Formula  Symmetry  System  Method  Remark  Theoretical smallest direct gap [eV]  observed
InS₃Sb₃Se₃  R3m  -  r²SCAN+D4  -  0.354  -
As₂K₂S₆Sn  P-3  -0.75% axial strain in the [11-20] direction  HSE03  -  2.320  -
HfPtS₄  P2/m  -  PBE0  -  2.552  -
2H-CSi  -  starting from the wurtzite structure  r²SCAN+rVV10  -  4.454  CSi (3C, F-43m): smallest direct gap 6.0 eV (298 K)
YAlN2  P3m1  -  WC  -  2.176  -
ordered Ge₁.₅Si₁.₅N₄  Pm  (100) plane strained biaxially by +3%  PW91  -  2.744  -
ClHgI  P-4m2  -  HSE06@PBE  -  1.669  -
AgSTeY  Pmm2  -  r2SCAN meta-GGA  -  0.892  -
PbCd2Te3  Imm2  -  HSE06 hybrid DFT  -  2.158  -
Cd₃Hg₃Se₈Zn₂  Cmm2  (001) plane strained biaxially by +0.8%  HSE06 hybrid DFT  -  1.046  -
CuSbPBr  P3m1  -  SCAN  -  0.843  -
Se₈Sn₃Zr  P-3m1  -  r2SCAN meta-GGA  -  1.054  -
O₅Ta₂  Cmmm  (100) plane strained biaxially by +1%  DFT (PBEsol)  -  2.699  unstrained O5Ta2 (Amm2): band gap 4.0 eV (powder, diffuse reflectance)
ordered Ge₀.₅Si₀.₅O₂  P2₁  at 12 GPa  HSE06@PBE  -  5.986  -
Ba₂LaNbO₆  C2/m  -  HSE06@PBE  -  5.174  -
Hf₃SSe₃Te₂  -  two-dimensional crystal  optB88-vdW  -  0.296  -
Al₃As₂GaSb₂  Fmm2  (001) plane strained biaxially by +1.6%  LAK  -  1.123  -
rock-salt MgO  -  -2.4% [111] uniaxial strain, lateral dimensions fixed  GW (G0W0 from PBE)  -  7.813  unstrained MgO (rock salt, Fm-3m): band gap 7.83 eV
BaFI  P4/nmm  on the lattice of BaFBr  PW91  -  3.670  -
ordered Cs₀.₅Rb₁.₅Se₃  Cm  -  HSE06@PBE  -  1.539  -
ordered Cd₀.₅Zn₀.₅Te  P3m1  -  HSE06@PBE  -  1.652  -
HfO₄Si  Cmmm  -  GW (G0W0 from PBEsol)  -  3.754  -
Ba₂O₆SbSc  P4/mmm  -  HSEsol  -  2.238  Ba2O6SbSc (Fm-3m): band gap 4.2 eV (powder, diffuse reflectance)
beta-quartz O₂Si  -  strained +1.5% in shear between [1-100] and [11-20]  PW91  -  5.930  unstrained O2Si (P42/mnm): optical gap 8.75 eV (single crystal, 290 K, optical absorption threshold)
orthorhombic perovskite BaO₃Pb  -  (001) plane strained biaxially by +2.4%  HSE06@PBE  doubtful: the step to a band edge, which was taken from another method's bands, may not hold here  0.439  -
orthorhombic BaO₃Ti  -  +4.5% axial strain in the [100] direction  GW (G0W0 from PBE)  -  3.937  unstrained BaO3Ti (tetragonal, P4mm): smallest direct gap 3.05 eV (single crystal, 298 K, from k^2 extrapolation, optical absorption edge)
As₂Mg₃  Pn-3m  -  HSE06 hybrid DFT  -  1.399  As2Mg3 (cubic, Ia-3): band gap 2.6 eV
ordered Mg₀.₇₅Zn₀.₂₅O  Pm-3m  -  r2SCAN meta-GGA  -  4.277  -
Cd₃MgS₂Se₂  Cmm2  -  DFT (PBEsol)  -  1.176  -
Ba2SnO4  I4/mmm  -  DFT (PBEsol)  -  2.692  -
LiO₃Ta  Cmcm  -  DFT (PBEsol)  -  3.719  LiO3Ta (R3c): smallest direct gap 4.9 eV (298 K)
MgO₃Zn₂  Cmc2₁  (001) plane strained biaxially by +3%  HSE06@PBE  -  3.048  MgO3Zn2 (alloy, P63mc): band gap 3.99 eV (film, optical transmission)